Calculated properties

crystal & symmetry & system & experiment & method & remark & top optical phonon [cm-1] \\
\hline
rhombohedral sulfur & R-3, rhombohedral & at 0.5 GPa & S (R-3) at ambient pressure: highest zone-centre phonon 471 cm⁻¹ (183 K, Raman) & PET-OMAD-S+D3(BJ) (machine-learned potential) & without LO-TO splitting & 445 \\
C11H12FIN4O3 & P1 & at 1 GPa & - & MACE-MPA-0+D3(BJ) (machine-learned potential) & without LO-TO splitting & 3627 \\
Ca2Ni4AgSb3 & P-4m2 & - & - & PET-OMat-S (machine-learned potential) & without LO-TO splitting & 238 \\
tetragonal ZnPd$_6$Ta & P4/mmm, tetragonal & - & - & GGA-PBEsol & without LO-TO splitting & 222 \\
tetragonal In$_3$AuAs$_2$S$_2$ & P-4m2, tetragonal & - & - & DFT-LDA & without LO-TO splitting & 289 \\
monoclinic AlNaAs & C2/m, monoclinic & - & - & PET-MAD-S 1.6 (machine-learned potential) & without LO-TO splitting & 370 \\
tetragonal CuCo$_4$Ti$_5$ & P4/mmm, tetragonal & - & - & EAM (force field) & without LO-TO splitting & 271 \\
monoclinic K$_4$Ge$_4$As$_2$SbP & Cm, monoclinic & - & - & PET-OMat-S (machine-learned potential) & without LO-TO splitting & 305 \\
tetragonal Cd$_8$La$_2$SrBa$_5$ & I4/mmm, tetragonal & - & - & PET-MAD-S 1.6 (machine-learned potential) & without LO-TO splitting & 111 \\
orthorhombic Au$_2$Cs$_4$PSb & Amm2, orthorhombic & - & - & GGA-PBEsol & without LO-TO splitting & 307 \\
tetragonal Cu$_2$Sc$_3$Mg & P4/mmm, tetragonal & - & - & PET-OMat-S (machine-learned potential) & without LO-TO splitting & 246 \\
monoclinic NbLuSr$_2$O$_6$ & C2/m, monoclinic & - & - & MACE-MPA-0 (machine-learned potential) & without LO-TO splitting & 751 \\
orthorhombic Pd$_2$EuSrAs$_2$ & Imm2, orthorhombic & - & - & MACE-MPA-0 (machine-learned potential) & without LO-TO splitting & 191 \\
Pt5Cu & Amm2 & - & - & SevenNet-l3i5 (machine-learned potential) & without LO-TO splitting & 160 \\
orthorhombic Al$_5$PtNi$_2$ & Imm2, orthorhombic & - & - & EAM (force field) & without LO-TO splitting & 312 \\
Lu4CTe3 & Cmmm & - & - & SevenNet-0 (machine-learned potential) & without LO-TO splitting & 451 \\